compound; space group; system; theory; remark; result; experiment
TiPdGe; P6̄2m, no. 189; +2% uniaxial strain parallel to [11̄00]; PET-OMat-S (machine-learned potential); -; volume 15.9 Å³/atom; unstrained TiPdGe (P-62m): volume = 15.52 Å³/atom (293 K, diffraction)
Rb3TaSe4; I-43m; -; rMGGAC; -; hole effective mass (harmonic mean over directions) 1.427 m0; -
Mo₃Ni₂AgAl₁₅; Cm, no. 8; -; GGA-PBEsol; -; volume 15.2 Å³/atom; -
ordered In₀.₆Al₀.₄P₀.₆Sb₀.₄; Imm2, no. 44; -; r²SCAN; -; "onset of the high-absorption region (α ≥ 10/μm) 2.298 eV; reflectance at 589 nm 34.03 %; real part of the complex refractive index at 589 nm 3.767; k (589 nm) 0.342; real part of the complex refractive index at 193 nm 1.182; k (193 nm) 2.357"; -
AlB2-type YSi₂; -; -; SOGGA; -; "mean density of states in a window of roughly ±0.2 eV centred on E_F 0.576 states/eV per atom; average Fermi velocity 6.977 10⁵ m/s"; -
Nb6WPd; I4/mmm; -; SevenNet-0 (machine-learned potential); -; "shear modulus (VRH average) 16.21 GPa; Young's modulus (Voigt–Reuss–Hill average) 47.34 GPa; elastic stiffness coefficient c11 230.5 GPa; elastic stiffness coefficient c12 182.4 GPa; elastic stiffness coefficient c13 184.5 GPa; elastic stiffness coefficient c33 236.8 GPa"; -
BiCN2F; Cmcm; -; GGA-PBEsol; -; CBM effective mass 0.58 m0; -
Au2CdGeSe3Te; Cm; -; PET-MAD-S 1.6 (machine-learned potential); -; incompressibility 32 GPa; -
Sc₃GaSb₄Se₄Te₈; Pm, no. 6; -; r²SCAN0; doubtful; calculated bandgap energy 0.61 eV; -
Na2LiCu3Ge6; R32; -; N12-SX; -; calculated bandgap energy 0.00 eV; -
BaNdPt₄; F4̄3m, no. 216; -; GGA-PBEsol; -; heat of formation -0.86 eV atom⁻¹; -
CoTeBr; P3m1, no. 156; at the lattice parameters of RhTeBr; r²SCAN+rVV10; -; "elastic stiffness coefficient c33 15.41 GPa; elastic stiffness coefficient c44 6.69 GPa; Poisson's ratio ν_H in the Hill approximation 0.202"; -
WCd6; Fm-3m; -; PET-OMAD-S (machine-learned potential); without LO-TO splitting; ω_max(Γ) 185 1/cm; -
KScTe₂; R3̄m, no. 166; -; MS1; -; volume 33.4 Å³/atom; -
LiMgBN₂; I4̄m2, no. 119; -; TASK; -; hole effective mass (harmonic mean over directions) 1.242 m0; -
YScC3N6; Cm; -; HSE06+BSE; -; "E_B of the lowest-lying direct exciton 0.778 eV; energy of the lowest optically active exciton 2.678 eV; reflectance at 589 nm 16.94 %; real part of the complex refractive index at 589 nm 2.399"; -
Rb₂NaZnF₆; Fm3̄m, no. 225; -; HSE; -; heat of formation -2.39 eV atom⁻¹; -
PbZnSSe; P6₃mc, no. 186; at the lattice parameters of HgZnSSe; PBE0; -; calculated bandgap energy 1.78 eV; -
MnCo₅Ga₂; I4/mmm, no. 139; +2% (110) biaxial strain; r²SCAN; -; calculated bandgap energy 0.00 eV; -
Sc₂CoAlGe; C2/m, no. 12; -; r²SCAN; -; volume 17.3 Å³/atom; -
Ba₃HfZr₂As₆; C2/m, no. 12; -; r²SCAN+SOC; -; volume 26.9 Å³/atom; -
Mo4Cr; I4/m; -; rSCAN; -; mean density of states in a window of roughly ±0.2 eV centred on E_F 0.634 states/eV per atom; -
B1 BaS; -; +2.4% (111) biaxial strain; GGA-PBEsol; -; static dielectric constant κ 15.5; unstrained BaS (Fm-3m): static permittivity = 11.3
Pb₂SnTiO₆; Fm3̄m, no. 225; +0.75% (001) biaxial strain; GLLB-SC; -; calculated bandgap energy 4.35 eV; -